Simulation summary

Task: estimate the PET-OMAD-S (machine-learned potential) result for simple cubic Sb.
Answer: volume 29 Å³ per atom
Experiment gives Sb (Pm-3m) a volume of 31.55 Å³/atom (diffraction).

Q: What does DFT (PBEsol) give for Zr2SrBaO6 (space group Amm2, #38)?
A: The volume is 14 Å³ per atom.

Task: estimate the PET-OMat-S (machine-learned potential) result for Cr3WO8 (space group Pm, #6).
Answer: volume 12 Å³ per atom

Q: What does PET-OMat-S (machine-learned potential) give for Mo3P (space group I-42m) (-2.4% biaxial strain in the (001) plane)?
A: The volume is 14 Å³ per atom.
Measurements on unstrained Mo3P (I-42m) find a volume of 14.46 Å³/atom (173 K, diffraction).

Task: estimate the DFT (PBEsol) result for beta-quartz GeO2 (space group P6_222, #180).
Answer: volume 16 Å³ per atom
Measurements on GeO2 (P42/mnm) find a volume of 9.20 Å³/atom (diffraction).

Q: What does PET-MAD-S 1.6+D3(BJ) (machine-learned potential) give for AlIn2P3 (space group P3m1, #156) (-1.6% uniaxial strain along [0001])?
A: The volume is 23 Å³ per atom.

Task: estimate the DFT (r2SCAN) result for Sn8AuNi (space group C222, #21) (+2% biaxial strain in the (001) plane).
Answer: volume 25 Å³ per atom

Q: What does DFT (PBE) give for ZnPtNbY (space group Pm, #6) (-1% biaxial strain in the (001) plane)?
A: The volume is 19 Å³ per atom.

Task: estimate the MACE-MPA-0 (machine-learned potential) result for AgCoCuNb (space group Pmmm, #47).
Answer: volume 15 Å³ per atom

Task: estimate the PET-OMat-S (machine-learned potential) result for GaTi2 (space group P6_3/mmc, #194) (-1% uniaxial strain along [11-20]).
Answer: volume 16 Å³ per atom
In the lab, unstrained GaTi2 (P63/mmc) shows a volume of 16.15 Å³/atom (diffraction).

Task: estimate the DFT (PBE) result for AlNiCoNb (space group P4mm, #99).
Answer: volume 13 Å³ per atom

Task: estimate the r2SCAN+D3(BJ) result for LiOH (space group P4/nmm, #129).
Answer: volume 8 Å³ per atom
In the lab, it shows a volume of 9.08 Å³/atom (diffraction).